First-principles data

Measurements on Fe2NiAl (inverse Heusler, Hg2CuTi type, F-43m) find a saturation moment per atom of 1.115 μB (SQUID magnetometry). r²SCAN gives Fe2NiAl (space group P4/mmm) a μ0M of 1.31 T and a spin polarisation at the Fermi level of -52 %. r2SCAN+U predicts that Ba7Fe5Ge2O20 (space group R-3m) has a μ0M of 0.15 T and a spin polarisation at the Fermi level of 100 %. r²SCAN gives HfMn2Ga5 (space group I4/mmm) a μ0M of 0.58 T and a spin polarisation at the Fermi level of -23 %. r2SCAN+rVV10 predicts that Ba6In2NF (space group Fm-3m) has a μ0M of 0.060 T and a spin polarisation at the Fermi level of -51 %. r²SCAN gives Co6Ni5Pt (space group Immm) a μ0M of 1.34 T and a spin polarisation at the Fermi level of -56 %. r²SCAN predicts that MnPdAs (space group P-62m) has a μ0M of 0.98 T and a spin polarisation at the Fermi level of 75 %. r2SCAN+rVV10 gives KGaPu2Cl8 (space group P2/m) a μ0M of 0.36 T. r2SCAN+U gives Ca2NiMnO6 (space group P312) a μ0M of 0.28 T.